Simulation summary

compound & space group & case & experiment & method & K$_{0}$ [GPa] \\
\hline
Rh$_{2}$As & Fm$\bar{3}$m & - & - & r²SCAN & 211 \\
Hf$_{4}$ReOs$_{4}$Sn & R$\bar{3}$m & - & - & r²SCAN & 233 \\
RbFe2Te3 & Cmcm & - & - & r2SCAN+rVV10 & 20 \\
high-temperature monoclinic BiPO$_{4}$ & - & - & BiPO4 (P21/c): bulk modulus 117 GPa (high-pressure powder X-ray diffraction) & r²SCAN & 61 \\
ZrOsB & P-62m & - & - & r²SCAN & 261 \\
Hf$_{2}$Al$_{3}$C$_{4}$ & P6$_{3}$/mmc & - & - & PBE & 195 \\
I-type YbIr$_{2}$Si$_{2}$ & - & - & - & r²SCAN & 171 \\
LaAuSn & P$\bar{6}$2m & spin-unpolarized & - & r²SCAN & 75 \\
EuRhSi & I4$_{1}$md & - & - & r²SCAN & 94 \\
Ni$_{4}$BeB & P4/mcc & - & - & r²SCAN & 230 \\
Rh3O5F & Pmn21 & - & - & PBE & 203 \\
TaVMo$_{2}$B$_{4}$ & Amm2 & - & - & r²SCAN & 308 \\
Cs$_{5}$Nb$_{2}$S$_{4}$Br$_{9}$ & Immm & - & - & r2SCAN+rVV10 & 16 \\
W2IrB6 & Cmcm & - & - & r²SCAN & 322 \\
Sc$_{2}$Sb & P4/nmm & - & - & r²SCAN & 77 \\
AlCr(BO$_{3}$)$_{2}$ & R$\bar{3}$ & - & - & PBE & 197 \\
Mo$_{3}$Ni$_{3}$SiP$_{2}$ & P$\bar{6}$2m & - & - & r²SCAN & 255 \\
PdPt$_{2}$B$_{2}$ & P6$_{3}$/mmc & - & - & r²SCAN & 215 \\
Li2TiSiO5 & P-1 & - & - & r²SCAN & 85 \\
ScBi & P6$_{3}$/mmc & spin-unpolarized & - & r²SCAN & 63 \\
HfPd & Pm$\bar{3}$m & - & - & r²SCAN & 163 \\
TaW$_{2}$N$_{2}$ & P6$_{3}$/mmc & - & - & r²SCAN & 368 \\
Li$_{5}$C$_{3}$S$_{2}$ & P$\bar{3}$m1 & - & - & PBE & 33 \\
CaAuSi & P$\bar{6}$m2 & - & - & r²SCAN & 55 \\